Computed values

SnReSe4 (space group P2/m); LDA; density of states within about 0.2 eV of the Fermi energy: 0.835 states/eV per atom; maximum local spin moment: 0.026 Bohr magnetons
MgCu₂ZnO₄ (space group Pm); MACE-MPA-0 (machine-learned potential); E_f: -1.33 eV atom⁻¹
In3GaSb4 (space group P-43m); MACE-MPA-0+D3(BJ) (machine-learned potential); Voigt–Reuss–Hill shear modulus: 18.77 GPa; VRH-averaged elastic modulus E: 49.73 GPa; C11: 61.23 GPa; C12: 40.26 GPa; C44: 27.72 GPa; Voigt-Reuss-Hill Poisson ratio ν_VRH: 0.325
Mo; r2SCAN; compression modulus: 273 GPa; vs experiment: bulk modulus = 261 GPa (fiber)
HfSnSe₂S₂, isolated sheet; RPBE (remark: doubtful); vacuum work function: 6.05 eV
Ga3AlAs4 (space group Cm), +4.5% uniaxial strain along [001], other dimensions held; PBEsol; mean NN distance: 2.485 Å; shortest center-to-vertex distance in the Ga coordination polyhedron: 2.482 Å; maximum distance from Ga to its first-shell neighbors: 2.524 Å
NbOI2 (space group C2), -3% uniaxial strain along [001], other dimensions held; PBE0@PBE; theoretical minimum direct energy gap: 2.437 eV
HfTi₃N₄ (space group C2/m), (100) biaxial strain, ε = -2.4%; PBEsol; density of states within about 0.4 eV of the Fermi energy: 0.381 states/eV per atom; E_strained − E_unstrained: 20.56 meV/atom; ⟨σ∥⟩ (tension positive): -13.97 GPa
YMn6Sn6 (space group P6/mmm), -1.2% uniaxial strain along [0001]; PBE; theoretical bandgap: 0.00 eV
WMo₃O₁₂ (space group Pm), uniaxially strained by +0.75% along [100]; vdW-DF-cx; electron effective mass: 1.02 m₀
In₃Al₃P₂As₄ (space group Cm), +1.6% biaxial (010) strain at constant perpendicular cell length; PET-OMat-S (machine-learned potential); E_strained − E_unstrained: 5.699 meV/atom; ⟨σ∥⟩ (tension positive): 2.177 GPa
W₂Re₂Se₇Te (space group Pm); LDA; density of states within about 0.4 eV of the Fermi energy: 0.175 states/eV per atom
WReS₄ (space group Cm), (100) biaxial strain, ε = -1.5%; PBE+D3(BJ); theoretical bandgap: 0.00 eV
Mg2Zn2OF6 (space group Pmmn); SevenNet-l3i5 (machine-learned potential); lowest optical phonon frequency at Γ (imaginary shown as negative): -62.36 cm⁻¹
SrTiO₃ (space group P4mm); PBEsol; volume: 11.8 Å3/atom; vs experiment: SrTiO3 (Pm-3m): volume = 11.91 Å³/atom (diffraction)
BaNbAg2Sb4 (space group P4mm); PBEsol; volume: 25.6 Å3/atom
MgCr2Te4 (space group Fd-3m), at 5 GPa; r²SCAN+rVV10; volume: 25.7 Å3/atom
SnPtSe₄, isolated sheet, in-plane uniaxial ε = +2.4%, ⊥ shortest lattice translation, other dimensions kept constant; PBE (remark: without LO-TO splitting); highest Γ-point phonon frequency: 224 cm⁻¹
RhPtO₄ (space group Pmmm), (001) biaxial strain, ε = -1.2%; PBE; cell length a: 3.129 Å; unit-cell parameter b: 6.367 Å; c: 6.502 Å; mass density: 9.280 g/cc; mean NN distance: 1.976 Å; shortest center-to-vertex distance in the Rh coordination polyhedron: 1.957 Å
TeMoO6, sheet; PBE; E_f: -1.19 eV atom⁻¹
Fe2CoAl (space group P4/mmm); MACE-MPA-0 (machine-learned potential) (remark: doubtful: it relaxed to a cell whose proportions differ from the given one's by over 8%); C44: 135.1 GPa; Voigt-Reuss-Hill Poisson ratio ν_VRH: 0.303; speed of sound (longitudinal, polycrystalline): 5.897 km s⁻¹; aggregate shear-wave velocity VS: 3.133 km s⁻¹; θD from the mean sound velocity: 456.4 K
Fe₂CoPd₂Ni₃ (space group C2/m); PBEsol; cell length a: 8.860 Å; unit-cell parameter b: 5.139 Å; c: 5.072 Å; mass density: 9.802 g/cc; mean NN distance: 2.536 Å; cell angle beta (conventional cell): 124.8 deg
KLiSe (space group P4/nmm), uniaxially strained by -0.8% along [100]; PBE+D4; lowest optical phonon frequency at Γ (imaginary shown as negative): 91.20 cm⁻¹; orientationally averaged electronic relative permittivity εr,∞: 4.054; isotropically averaged refractive index n(λ → ∞): 2.014
SrAl2TiO6 (space group R32), at 2.5 GPa; PW91 (remark: doubtful); electron effective mass: 1.49 m₀
Ta2VN3 (space group P-6), +1.6% uniaxial strain along [1-100]; PBEsol; cell length a: 5.138 Å; c: 2.814 Å; mass density: 11.88 g/cc; mean NN distance: 2.047 Å; shortest center-to-vertex distance in the Ta coordination polyhedron: 2.015 Å; maximum distance from Ta to its first-shell neighbors: 2.139 Å
ZrSnSe₄, isolated sheet, at the lattice parameters of ZrTiSe₄; PBEsol; theoretical bandgap: 0.00 eV
TiO₂ (space group P3₁21), uniaxially strained by -0.75% along [0001]; LDA (remark: doubtful: it includes the strain energy of another functional's geometry); E_strained − E_unstrained: -0.563 meV/atom
Sr2N (space group R-3m); optB88-vdW; E_f: -0.75 eV atom⁻¹
MgCdSSe (space group Pmm2); PW91; theoretical minimum direct energy gap: 1.542 eV
BiSbSTe₂, isolated sheet; LAK (remark: doubtful); E_vac − E_CBM: 4.74 eV
BN (space group P6̄m2); r²SCAN+rVV10; volume: 8.7 Å3/atom; vs experiment: BN (F-43m): volume = 5.91 Å³/atom (diffraction)
TaNbO₅ (space group Amm2); PBEsol; mass density: 6.131 g/cc